## Li4Mg2ZnCdAs4 [I-42m]
PBEsol results
remark: doubtful
ε∞ (isotropic average): 10.15
orientationally averaged refractive index in the long-wavelength limit: 3.187

## In5AlAs6 [P3m1], -1.5% uniaxial strain along [1-100]
LDA results
computed band gap Eg: 0.00 eV

## LaNbO4 [F-43m]
DD-r2SCANH results
computed band gap Eg: 8.48 eV
experiment: LaNbO4 (monoclinic fergusonite, C2/c): band gap = 4.35 eV (powder, UV-vis diffuse reflectance)

## Mg3Mn3Se4Te2 [P3m1]
r2SCAN+rVV10 results
remark: not the ground state
hole effective mass (harmonic mean over directions): 0.362 m0
largest single-site spin moment (m_max): 4.529 μB

## SnSiP2 [I-42d], on the lattice of ZnSiP2
r2SCAN+SOC results
electronic DOS in a window of about ±0.2 eV centered on the Fermi energy: 0.546 states/eV per atom

## wurtzite CdTe [P63mc], +1% uniaxial strain along [0001], other dimensions held
sX-LDA results
lowest zone-center optical phonon frequency (negative if imaginary): 30.45 cm-1

## AlInSi2S6 [Cm], -1.2% uniaxial strain parallel to [100]
rVV10 results
volume: 21.5 Å³ per atom

## LaIn [Cmcm]
MACE-MPA-0 (machine-learned potential) results
remark: without LO-TO splitting
maximum zone-center phonon frequency (no LO-TO splitting): 128 cm-1

## CsKMg2Sb2 [P4mm]
HSE06 results
computed band gap Eg: 1.63 eV

## Mg6S5 [C2/m]
PBEsol results
incompressibility: 66 GPa

## LaScGa2 [P4/mmm]
r2SCAN results
lowest zone-center optical phonon frequency (negative if imaginary): 83.03 cm-1

## GaFeN8 [P-1]
PBEsol results
volume: 7.8 Å³ per atom

## AgGaTe2 [R3m], keeping the AgInTe2 lattice
r2SCAN results
remark: without LO-TO splitting
maximum zone-center phonon frequency (no LO-TO splitting): 199 cm-1

## Hf2InN [P63/mmc]
PBEsol results
remark: without LO-TO splitting
maximum zone-center phonon frequency (no LO-TO splitting): 542 cm-1

## Lu3AuO6 [P-1], keeping the Lu3CuO6 lattice
r2SCAN+rVV10 results
computed minimum vertical band gap: 2.507 eV

## InGa5Al2As8 [R3m]
PET-OMAD-S (machine-learned potential) results
incompressibility: 62 GPa

## AgGaSe2 [P42/m]
HSE06 results
computed band gap Eg: 3.21 eV
experiment: AgGaSe2 (I-42d): band gap = 1.83 eV

## Sc3TiAu4 [P4/mmm]
r2SCAN results
electronic DOS in a window of about ±0.2 eV centered on the Fermi energy: 0.665 states/eV per atom
spin polarization around the Fermi energy: 7.06 %
largest single-site spin moment (m_max): 1.059 μB

## Hf5AlC2 [P-6m2]
PET-OMAD-S (machine-learned potential) results
stiffness matrix element C44: 60.79 GPa
Poisson's ratio (Hill): 0.253
longitudinal sound speed in the polycrystalline material: 4.328 km s⁻¹
aggregate shear-wave velocity VS: 2.489 km s⁻¹
Debye temperature (elastic): 320.5 K

## RhIn2 [I4/mcm]
HSE06 results
ΔHf: -0.51 eV/atom

## ZnAg3 [Pm-3m]
HSEsol results
lowest zone-center optical phonon frequency (negative if imaginary): 105.9 cm-1

## KHgBiBr3Cl3 [P1]
r2SCAN results
lowest zone-center optical phonon frequency (negative if imaginary): 24.23 cm-1
ε∞ (isotropic average): 3.378
orientationally averaged refractive index in the long-wavelength limit: 1.838

## Ca2La2IrRu3Sn4 [Fmm2]
r2SCAN results
volume: 24.4 Å³ per atom

## PtPdSe4 [P2_1/c]
rVV10 results
remark: without LO-TO splitting
maximum zone-center phonon frequency (no LO-TO splitting): 239 cm-1

## Cs2InScS4 [P-3m1], keeping the Rb2InScS4 lattice
vdW-DF-cx results
computed minimum vertical band gap: 2.146 eV

## Ti6IrPd [I4/mmm]
PET-OMat-S (machine-learned potential) results
volume: 16.1 Å³ per atom

## Pd3In [Pm-3m], +1.6% uniaxial strain parallel to [110]
WC results
volume: 15.9 Å³ per atom

## YRuRh2C [P4/mmm]
PET-OMat-S (machine-learned potential) results
lowest zone-center optical phonon frequency (negative if imaginary): 114.2 cm-1

## MgHfZn [I4mm]
PET-OMat-S (machine-learned potential) results
volume: 19.3 Å³ per atom

## CeFeGe3 [I4mm], at a pressure of 5 GPa
r2SCAN results
lowest zone-center optical phonon frequency (negative if imaginary): 110.3 cm-1

## SrTiIrGa [F-43m]
HSE06 results
computed minimum vertical band gap: 1.569 eV

## PdSe2Br2Cl4 [P-1], at a pressure of 6 GPa
HSE06+D3 results
remark: doubtful: the cells may differ in a second way, such as a distortion that only some of them made, so their differences needn't come from the stated change
computed band gap Eg: 2.33 eV